{"compound": "MoVSi", "space_group": "P4/nmm", "method": "MACE-MPA-0 (machine-learned potential)", "mean atomic volume [A^3/atom]": 13}
{"compound": "La2PbSnO6", "space_group": "R-3", "method": "GGA-PBEsol", "bulk modulus [GPa]": 93}
{"compound": "ordered Mg0.2Cd0.8Se", "space_group": "I-4m2", "method": "GGA-PBEsol", "remark": "doubtful", "direction-averaged optical dielectric constant": 7.250, "directionally averaged long-wavelength refractive index": 2.693}
{"compound": "Ta2C", "space_group": "R-3m", "method": "r²SCAN", "theoretical energy gap [eV]": 0.0, "observed": "Ta2C (hexagonal): band gap 0 eV (metallic, no gap)"}
{"compound": "CrPd2Zn", "space_group": "Fmmm", "method": "r²SCAN", "polycrystalline longitudinal sound velocity [km s⁻¹]": 4.862, "transverse wave speed cT in a polycrystalline solid [km s⁻¹]": 2.454, "Debye temperature (elastic) [K]": 336.3}
{"compound": "In2PbBr6", "space_group": "R3", "method": "r2SCAN+D3(BJ)", "conduction-band effective mass [mₑ]": 0.50}
{"compound": "In2AlNAs2", "space_group": "I-4m2", "method": "PET-OMat-S (machine-learned potential)", "E_f [eV per atom]": -0.1}
{"compound": "Sc3SnC", "space_group": "Pm-3m", "method": "PET-OMat-S (machine-learned potential)", "E_f [eV per atom]": -0.8}
{"compound": "Cd2PbS2Te", "space_group": "P3m1", "method": "PBEsol+D3", "remark": "without LO-TO splitting", "top zone-centre optical mode [1/cm]": 291}
{"compound": "CdY2SiO6", "space_group": "R-3", "system": "on the lattice of CdLa2SiO6", "method": "HSE", "theoretical minimum direct energy gap [eV]": 5.168}
{"compound": "Mg6TiO8", "space_group": "Fm-3m", "system": "-1.5% uniaxial strain along [001]", "method": "DFT-LDA", "lowest optical phonon frequency at Γ (imaginary shown as negative) [1/cm]": 195.9}
{"compound": "MoC (molybdenum monocarbide)", "space_group": "Cmcm", "system": "at 4 GPa", "method": "GGA-PBEsol", "DOS near EF (about ±0.2 eV) [states/eV per atom]": 0.477, "mean Fermi velocity ⟨vF⟩ [10⁵ m/s]": 5.990}
{"compound": "Al5N2P2Sb", "space_group": "R3m", "method": "GGA-PBEsol", "remark": "doubtful", "DOS near EF (about ±0.2 eV) [states/eV per atom]": 0.180}
{"compound": "orthorhombic bismuth metasilicate", "space_group": "Cmc21", "method": "r²SCAN", "lowest optical phonon frequency at Γ (imaginary shown as negative) [1/cm]": 55.49, "direction-averaged optical dielectric constant": 4.551, "directionally averaged long-wavelength refractive index": 2.133}
{"compound": "La2Sc3P4As", "space_group": "Imm2", "system": "+1.6% biaxial strain in the (010) plane", "method": "GGA-PBEsol", "mean atomic volume [A^3/atom]": 23}
{"compound": "HfZrPd4", "space_group": "F-43m", "method": "MACE-MPA-0 (machine-learned potential)", "bulk modulus [GPa]": 161}
{"compound": "Y2Si2O7 (YPS)", "space_group": "Fd-3m", "method": "GGA-PBEsol", "elastic constant C44 [GPa]": 136.6, "VRH Poisson's ratio": 0.253, "polycrystalline longitudinal sound velocity [km s⁻¹]": 9.005, "transverse wave speed cT in a polycrystalline solid [km s⁻¹]": 5.181, "Debye temperature (elastic) [K]": 793.8, "observed": "Y2Si2O7 (C2/m): Poisson's ratio 0.32"}
{"compound": "Y2CuAgSn", "space_group": "Amm2", "system": "at 2 GPa", "method": "HSE", "DOS near EF (about ±0.2 eV) [states/eV per atom]": 0.543}
{"compound": "Gadox (gadolinium oxysulphide)", "method": "GGA-PBEsol", "mean atomic volume [A^3/atom]": 17, "observed": "volume 17.15 Å³/atom (293 K, diffraction)"}
{"compound": "Li2GaBTe4", "space_group": "I-4", "method": "SCAN+rVV10", "remark": "doubtful: it includes the strain energy of another functional's geometry", "E_f [eV per atom]": -0.4}
{"compound": "Pb3SnS4", "space_group": "Amm2", "system": "+1.6% biaxial strain in the (001) plane, other dimensions held", "method": "r2SCAN-L", "theoretical minimum direct energy gap [eV]": 1.285}
{"compound": "ordered BeZn1.5Cd0.5Te3", "space_group": "P1", "method": "SevenNet-0 (machine-learned potential)", "transverse wave speed cT in a polycrystalline solid [km s⁻¹]": 1.663, "Debye temperature (elastic) [K]": 183.3}
{"compound": "Sn2Si7C", "space_group": "R3m", "method": "r²SCAN", "lattice constant a [Å]": 3.866, "lattice constant c [Å]": 47.79, "ρ [g/cm³]": 3.592, "average nearest-neighbor distance [Å]": 2.273, "minimum first-shell coordination distance d_min of Si [Å]": 1.899, "maximum first-shell Si–neighbour separation r_max [Å]": 2.619}
{"compound": "beta1-trinickel silicide", "system": "+2.25% shear strain between [110] and [001]", "method": "optB86b-vdW", "DOS near EF (about ±0.2 eV) [states/eV per atom]": 0.566, "mean Fermi velocity ⟨vF⟩ [10⁵ m/s]": 1.481, "energy relative to the unstrained structure [meV per atom]": 2.262, "σ_shear [GPa]": 3.034}
{"compound": "MgCdSe2", "space_group": "Pmmn", "method": "PET-OMat-S (machine-learned potential)", "mean atomic volume [A^3/atom]": 22}
{"compound": "Ca2PtNi3", "space_group": "R-3m", "method": "HSE", "DOS near EF (about ±0.2 eV) [states/eV per atom]": 0.433}
{"compound": "Ga2Si2O7", "space_group": "Fd-3m", "system": "on the lattice of In2Si2O7", "method": "r2SCAN0+SOC", "theoretical minimum direct energy gap [eV]": 4.301}
{"compound": "Ru5Ni", "space_group": "P-6m2", "method": "PET-OMat-S (machine-learned potential)", "E_f [eV per atom]": 0.0}
{"compound": "YInO3", "space_group": "Pnma", "system": "at 3 GPa", "method": "r²SCAN", "static dielectric constant κ": 35, "observed": "YInO3 (hexagonal, P63cm) at ambient pressure: static permittivity 10 (298 K, impedance analysis)"}
{"compound": "Sr2Y2AgAuSe2Te4", "space_group": "Amm2", "method": "r²SCAN", "E_f [eV per atom]": -1.5}
{"compound": "WCoPt", "space_group": "Imm2", "system": "-1% uniaxial strain along [010]", "method": "GGA-PBEsol", "DOS near EF (about ±0.2 eV) [states/eV per atom]": 0.771, "mean Fermi velocity ⟨vF⟩ [10⁵ m/s]": 3.982, "energy relative to the unstrained structure [meV per atom]": 0.891, "σ (uniaxial, tension positive) [GPa]": -2.163}
{"compound": "YLi5F8", "space_group": "I-4m2", "system": "on the lattice of LaLi5F8", "method": "MN12-SX", "theoretical minimum direct energy gap [eV]": 9.243}